DFT results

## Ac1 K1 Se1 Te1 (space group R3m, rhombohedral), neutral Se-on-Te antisite (SeTe), 28-atom supercell, referenced to the pure elements
DFT-r2SCAN results
ΔEf: -0.63 eV

## yttrium scandium germanide (Y2ScGe2) (space group P4/mbm, tetragonal)
r2SCAN+D3(BJ) results
density of electronic states g(E) within roughly 0.2 eV on either side of the Fermi level: 0.741 states/eV per atom

## A15 V3Ge (space group Pm-3n), Sn substituting for V, 1 in 24
MACE-MPA-0 (machine-learned potential) results
substitution energy E_sub: 1.51 eV

## CdZnGeO4 (space group I212121), neutral Ge vacancy, 28-atom cell
DFT-r2SCAN results
remark: doubtful
highest spin moment of any atom: 0.741 μ_B

## MnFe8 intermetallic (space group I4/mmm, tetragonal), (1 1 0)-oriented surface, 11.8 Å thick
SOGGA results
work function: 4.88 eV

## La2Au3AgAl4 intermetallic (space group C222, orthorhombic), Al-site In (InAl) (site 2 of 3), sublattice concentration 1/12
r2SCAN+SOC results
substitution energy E_sub: 0.45 eV

## vanadium molybdenum chromium nitride (VMo2CrN4) (space group P-6m2, hexagonal)
PBEsol+DMFT results
largest long-lived d-shell local moment in the paramagnetic state: 0.469 μ_B
largest instantaneous d-shell moment m_inst: 1.931 μ_B
quasiparticle mass enhancement: 1.298

## calcium titanium nitride (CaTi2N3) (space group Immm, orthorhombic), (0 1 0)-oriented surface, 8.3 Å thick
DFT (LDA) results
work function: 3.01 eV

## Ti2NbZn3 (space group P4/mmm), (110) surface, 4.0 Å film
DFT-PBEsol results
density of electronic states g(E) within roughly 0.2 eV on either side of the Fermi level: 1.729 states/eV per atom

## Cu2GeSe3 (copper germanium selenide) (space group Cmc2_1, orthorhombic)
r2SCAN+D3(BJ)-ATM results
E_f: -0.27 eV/atom
measured: Cu2GeSe3 (Cc): formation enthalpy -173.9 kJ/mol, or -0.3004 eV/atom (powder, 298 K, EMF with a solid Cu+ electrolyte)

## PdNiCu4 intermetallic, (110) slab, ~9 Å thick, outermost Cu replaced by Au
vdW-DF results
work function: 5.07 eV

## HfPt2S3Se3 (space group Cm), sheet, 3 layers
r2SCAN+rVV10 results
computed bandgap energy: 0.47 eV

## Bi1 N1 Pr2 (space group P4/nmm, tetragonal)
DFT-HSE06 results
density of electronic states g(E) within roughly 0.2 eV on either side of the Fermi level: 0.089 states/eV per atom
spin polarization near EF: 80.27 %
highest spin moment of any atom: 1.940 μ_B

## Ta2Fe7NiRh2 intermetallic (space group Cmm2, orthorhombic), dopants on nearby sites
DFT-HSE06 results
remark: doubtful: it includes the strain energy of another functional's geometry
defect–defect interaction energy (negative if attractive): -0.032 eV

## tetragonal double perovskite barium holmium tantalate
DD-RSH-CAM results
computed HOMO-LUMO energy gap ΔEHL: 6.106 eV
highest spin moment of any atom: 3.986 μ_B

## Ga6AlP3As4 (space group Imm2), neutral As-on-P antisite (site 3 of 3), 28-atom cell
r2SCANh results
computed widest DOS gap near the Fermi level EF: 2.081 eV
computed HOMO-LUMO energy gap ΔEHL: 2.081 eV

## lead manganese iodide (PbMn2I6) (space group C2/m, monoclinic)
HSE12s results
computed bandgap energy: 3.43 eV

## H1 Na3 Te1 (space group P6_3/mmc, hexagonal), Te-site Sb (SbTe), sublattice concentration 1/6
PET-OMat-S (machine-learned potential) results
substitution energy E_sub: 1.84 eV

## As3 In8 P4 Sb1 (space group P3m1, trigonal), neutral In vacancy defect (VIn) (site 1 of 8), 48-atom supercell, referenced to the pure elements
r2SCAN+D3(BJ)-ATM results
ΔEf: 4.45 eV

## cadmium tin tungsten oxide (Cd3Sn3WO12) (space group R3, rhombohedral)
DFT-HSE06 results
lattice constant a: 9.474 Å
unit-cell parameter c: 8.962 Å

## titanium tantalum niobium carbide (TiTa3Nb2C3) (space group P3m1, trigonal), neutral C vacancy defect (VC) (site 3 of 3), calculated in a cell of 36 atoms
DFT-r2SCAN results
average outward movement of the atoms coordinating the defect site: 0.026 Å
displacement d_max of the most displaced host atom: 0.043 Å

## YRuCu (space group C2/m), Ti substituting for Y, 1 in 12
PET-OMat-S (machine-learned potential) results
substitution energy E_sub: 0.73 eV

## AgAlSe2 (space group R-3m)
DFT (LDA) results
computed widest DOS gap near the Fermi level EF: 0.720 eV
computed HOMO-LUMO energy gap ΔEHL: 0.720 eV
measured: AgAlSe2 (chalcopyrite, I-42d): band gap 2.55 eV

## DySe (dysprosium monoselenide) (space group Fm-3m, cubic), (0 0 1)-oriented surface, 11.5 Å thick
DFT-PBEsol results
magnetic moment: 2.21 μB per atom